Computed values

When Ba$_{4}$Mg$_{4}$AsP$_{3}$O$_{2}$ (Amm2) (-4.5% biaxial strain in the (010) plane) is calculated with SevenNet-0+D3(BJ) (machine-learned potential), the volume is 21.1 Å³/atom. When Ge$_{7}$C (P$\bar{4}$3m) is calculated with DFT (r2SCAN), the volume is 19.8 Å³/atom. When CsAsCl$_{6}$ (R$\bar{3}$m) is calculated with PET-MAD-S 1.6 (machine-learned potential), the volume is 30.8 Å³/atom. When CdBe$_{2}$S$_{2}$Se (R3m) is calculated with DFT-PBEsol, the volume is 18.2 Å³/atom. We ran DFT-PBEsol on Ti$_{3}$Mg$_{5}$ (Pmmm) and found that its volume is 19.4 Å³/atom. When BaAgLiSe$_{2}$ (Cmme) is calculated with hybrid DFT (HSE06), the volume is 25.1 Å³/atom. We ran DFT-PBEsol on Zr5C4O (R-3m) and found that its volume is 12.6 Å³/atom. When CuSn3O4 (P4mm) (+2% biaxial strain in the (001) plane) is calculated with r2SCAN+rVV10, the volume is 16.5 Å³/atom. We ran PET-OMat-S (machine-learned potential) on Co$_{3}$Ni$_{7}$ (Amm2) (-1% uniaxial strain along [100]) and found that its volume is 10.8 Å³/atom. We ran vdW-DF3-opt2 on MgSc2Ru (P4/mmm) and found that its volume is 19.8 Å³/atom. When LiFeBr$_{2}$I$_{2}$ (C2) is calculated with MACE-MPA-0 (machine-learned potential) (remark: doubtful: it relaxed to a cell whose proportions differ from the given one's by over 8%), the volume is 38.0 Å³/atom. When TlGaF$_{6}$ (R$\bar{3}$) (+3% biaxial strain in the (0001) plane) is calculated with DFT-PBEsol, the volume is 14.2 Å³/atom. When Hf$_{3}$ZrPd$_{4}$Ge$_{4}$ (Cm) (+1% uniaxial strain along [100]) is calculated with PET-OMat-S (machine-learned potential), the volume is 17.8 Å³/atom. When CsAlS$_{2}$ (C2/c) is calculated with DFT (r2SCAN), the volume is 31.3 Å³/atom. We ran DFT-PBEsol on LiAl$_{2}$NbO$_{6}$ (R3) and found that its volume is 9.5 Å³/atom. We ran rev-vdW-DF2 on CN$_{2}$OSe$_{2}$ (P2$_{1}$2$_{1}$2$_{1}$) and found that its volume is 18.1 Å³/atom. We ran DFT-PBEsol on Ca2RuSbO6 (C2/m) and found that its volume is 11.9 Å³/atom. We ran PET-OMAD-S+D3(BJ) (machine-learned potential) on Y$_{3}$LuS$_{4}$Te$_{2}$ (P1) (Cm order) and found that its volume is 27.5 Å³/atom. We ran DFT-PBEsol on Ca$_{2}$MnSe$_{3}$ (Cmcm) (spins ferromagnetic) and found that its volume is 24.4 Å³/atom. We ran r2SCAN+D3(BJ) on Hf$_{2}$VS$_{2}$Se$_{4}$ (Cm) and found that its volume is 22.6 Å³/atom. When In$_{3}$Ga$_{4}$P$_{3}$Sb$_{4}$ (R3m) is calculated with PET-MAD-S 1.6 (machine-learned potential), the volume is 27.6 Å³/atom. When Sc$_{4}$ZrCd$_{5}$ (P4/mmm) is calculated with DFT-PBEsol, the volume is 21.1 Å³/atom. We ran PET-OMat-S (machine-learned potential) on VMoB$_{2}$ (Cc) and found that its volume is 9.8 Å³/atom. We ran HSE06+D3 on C10H6Br2N2O4 (P-1) (at 2 GPa) and found that its volume is 11.1 Å³/atom. We ran DFT (r2SCAN) on In$_{4}$NAs$_{2}$Sb (R3m) (-2% uniaxial strain along [0001]) and found that its volume is 26.4 Å³/atom. We ran PET-MAD-S 1.6 (machine-learned potential) on Au2CuSbS4 (I-42m) and found that its volume is 21.9 Å³/atom. When Li$_{2}$HgSiS$_{3}$Se (Cm) (Cm order with 67% unlike pairs) is calculated with PET-OMat-S (machine-learned potential), the volume is 22.0 Å³/atom. When xenon (Xe) (Im$\bar{3}$m) is calculated with rVV10, the volume is 55.2 Å³/atom. When Cu$_{2}$HgSiS$_{2}$TeSe (P1) (-4.5% biaxial strain in the (001) plane) is calculated with DFT-PBEsol, the volume is 20.9 Å³/atom. When HfPtNi$_{4}$ (F$\bar{4}$3m) is calculated with PET-OMat-S (machine-learned potential), the volume is 12.8 Å³/atom. As measured, S (R-3) at ambient pressure has a volume of 23.56 Å³/atom (183 K, diffraction). When rhombohedral sulfur (R$\bar{3}$) (at 2 GPa) is calculated with HSE06+D3, the volume is 21.7 Å³/atom. When Ti$_{6}$SiGe$_{5}$ (C2) is calculated with DFT-PBEsol, the volume is 15.4 Å³/atom.